Simulation summary

DFT (LDA) predicts that hexagonal HgO ((0001) biaxial strain, ε = -1.5%) has a ΔE vs. the undeformed cell of 1.369 meV per atom and a direction-averaged in-plane stress σip (positive for tension) of -0.969 GPa. vdW-DF-C09 predicts that Cu3Au-type Pt3Mn has a N(E) within ~0.2 eV of EF of 0.817 states/eV per atom, an average electron speed at the Fermi level of 4.058 10⁵ m/s, a spin polarisation of the electronic states near the Fermi level of 27.77 % and a maximum site-projected spin moment of 3.779 μB. In the lab, Pt3Mn (Pm-3m) shows an ordered moment of 3.6 μB (Cu3Au type, for Mn, 77 K, atomically ordered). DFT-r2SCAN gives ordered Cd0.75Zn0.25Te in Cm ((001) biaxial strain, ε = -3%) a mean atomic volume of 33 Å3/atom. PW91 predicts that CdSe in Fm-3m has an average electron speed at the Fermi level of 4.017 10⁵ m/s, a Hill shear modulus of 30.04 GPa, a Young's modulus (Voigt–Reuss–Hill average) of 77.79 GPa, a C11 of 117.6 GPa, a C12 of 35.85 GPa and a C44 of 24.40 GPa. Experimentally, CdSe (P63mc) has a shear modulus of 15 GPa (polycrystal, 298 K) and a Young's modulus of 50 GPa. DFT-PBEsol predicts that SnGaFe6 in P-6m2 (nonmagnetic calculation) has a N(E) within ~0.2 eV of EF of 2.558 states/eV per atom and a ΔE relative to the FM-initialized calculation of 337.4 meV per Fe atom. HSE06@PBE gives a nanosheet of ordered Hf0.5Zr0.5Si0.5Ge0.5Te4 (uniaxial Δa/a0 = +2% at fixed transverse dimensions, with a the shortest lattice vector) a theoretical Eg^dir of 1.349 eV. DFT-PBE predicts that Sn2Co3S2 in R-3m ((0001) biaxial strain, ε = +0.5%) has an a of 5.415 Å, a lattice constant c of 13.13 Å, a mass per unit volume of 7.148 g/cc, a mean nearest-neighbor separation of 2.318 Å, a d_min(Sn–first shell) of 2.689 Å and a maximum distance from Sn to its first-shell neighbors of 2.877 Å. In experiments on unstrained Sn2Co3S2 (R-3m), a = 5.37, c = 13.193 Å (295 K, powder neutron diffraction). In experiments on unstrained Sn2Co3S2 (rhombohedral, R-3m), the density is 7.29 g/cm³ (123 K, calculated from X-ray cell). GFN1-xTB (tight binding) predicts that anatase TiO2 in I41/amd (-1.5% uniaxial strain along [001]) has a theoretical Eg^dir of 1.757 eV. In the lab, unstrained TiO2 (anatase, I41/amd) shows a smallest direct gap of 3.5 eV. vdW-DF-cx gives MoTi3Si4 in Pmmm (remark: doubtful: it includes the strain energy of another functional's geometry) a ΔEf of -0.5 eV/atom. DFT-PBE gives ordered GaP0.5Sb0.5 in P3m1 (using the In2PSb cell parameters) a C33 of 54.90 GPa, a C44 of 21.92 GPa, a Poisson's ratio νH in the Hill approximation of 0.014, a longitudinal wave velocity of the polycrystalline aggregate of 3.439 km/s, a transverse sound velocity vt of the polycrystalline aggregate of 2.414 km/s and an elastic-constant Debye temperature TD of 247.6 K. DFT-PBE gives CSi5N8 in I-4 an electron effective mass m* of 0.55 mₑ. r²SCAN+D3(BJ)-ATM gives Hf2WNbO8 in Cm (using the NbWTi2O8 cell parameters) a theoretical bandgap energy of 0.0 eV.